Formula  Symmetry  Case  measured  Method  Remark  Result
KAgBr2  P-3m1, no. 164  biaxially strained by -1.5% in the (0001) plane  -  DFT-LDA  -  volume 26.4 A^3/atom
HgRuPBi  R3m  -  -  SevenNet-0 (machine-learned potential)  -  volume 22.7 A^3/atom
K4SnO4  P-1, no. 2  biaxially strained by -1.5% in the (001) plane  unstrained K4SnO4 (P-1): volume = 19.83 Å³/atom (diffraction)  GGA-PBEsol  -  volume 19.6 A^3/atom
Rb2MnSe2  Ibam, no. 72  (100) biaxial strain, ε_∥ = +2.4%, ε_⊥ = 0  -  GGA-PBE  -  maximum spin magnetic moment on a single atom 4.201 μ_B; elastic strain energy 5.334 meV/atom; average in-plane normal stress (+ tensile, − compressive) 0.924 GPa
BaSn5  P6/mmm, no. 191  -  -  GGA-PBE  -  density of states within about 0.2 eV of the Fermi energy 0.522 states/eV per atom
SnOS  P213  -  -  r²SCAN+rVV10  -  m_e* 0.09 m_e
stannite-type Cu2ZnSnSe4  -  -  -  GGA-PBEsol  -  lowest zone-centre optic mode frequency (negative when imaginary) 54.79 cm-1
ZrCrN2  P-3m1  -  -  GGA-PBEsol  not the ground state  lowest zone-centre optic mode frequency (negative when imaginary) 173.9 cm-1
InAlS3  P63/mmc  -  -  PBE+D3(BJ)  -  Debye temperature from elastic constants 354.9 K
Ga3PAsSb  Imm2, no. 44  biaxially strained by +1% in the (001) plane  -  GGA-PBEsol  -  elastic strain energy 1.440 meV/atom; average in-plane normal stress (+ tensile, − compressive) 1.050 GPa
TiTe2  P63/mmc  -  TiTe2 (1T, CdI2-type trigonal, P-3m1): bulk modulus = 28.6 GPa (powder, high-pressure synchrotron XRD)  rev-vdW-DF2  -  bulk modulus 33 GPa
GaSbO4  P3121, no. 152  using the GaAsO4 cell parameters  -  PBE0@PBE  -  theoretical band-gap energy 4.39 eV
ordered Si0.5Ge0.25Sn0.25  P-4m2, no. 115  biaxially strained by +1.2% in the (001) plane  -  DFT-LDA  without LO-TO splitting  ω_max(Γ) 372 cm-1
BaGa2As2  P21/c, no. 14  biaxially strained by -4.5% in the (010) plane  -  HSE06@PBE  -  theoretical band-gap energy 1.53 eV
2H-WSSe  P63mc, no. 186  sheared by +4.5% between the [1-100] and [11-20] axes  -  PET-MAD-S 1.6+D3(BJ) (machine-learned potential)  -  elastic strain energy 10.68 meV/atom; shearing stress (τ) 3.941 GPa
Rh2NiAgAl12  I4/mmm, no. 139  under an applied pressure of 2 GPa  -  r²SCAN  -  volume 14.7 A^3/atom
Ag2In  Pmm2, no. 25  biaxially strained by +2.4% in the (100) plane  -  GGA-PBE  -  density of states within about 0.4 eV of the Fermi energy 0.302 states/eV per atom; average in-plane normal stress (+ tensile, − compressive) 1.962 GPa
L12 TiPd3  Pm-3m, no. 221  using the TiZn3 cell parameters  -  MACE-MPA-0 (machine-learned potential)  -  lowest zone-centre optic mode frequency (negative when imaginary) 145.3 cm-1
anti-CdCl2-type Cs2O  R-3m, no. 166  -  band gap = 2.0 eV (approximate)  revPBE+D3(BJ)  -  theoretical band-gap energy 1.16 eV
GaAlNSb  R3m, no. 160  under an applied pressure of 4 GPa  -  PBE+D3(BJ)  -  volume 16.9 A^3/atom
HfNb3Si4  Pm, no. 6  -  -  rev-vdW-DF2  -  formation energy from the elements -0.60 eV per atom
CoTiF6  Fm-3m, no. 225  -  -  SCAN  not the ground state  magnetic moment 0.38 μB/atom
MgZn2Te3  Imm2  -  -  GGA-PBE  -  m_e* 0.11 m_e
Ti3Co3GeSi2  P-62m  -  -  GGA-PBEsol  -  elastic stiffness c33 300.4 GPa; elastic stiffness c44 122.4 GPa; ν_VRH 0.279; longitudinal wave speed c_L in a polycrystal 7.155 km s⁻¹; S-wave velocity of the polycrystalline material 3.960 km s⁻¹; Debye temperature from elastic constants 561.0 K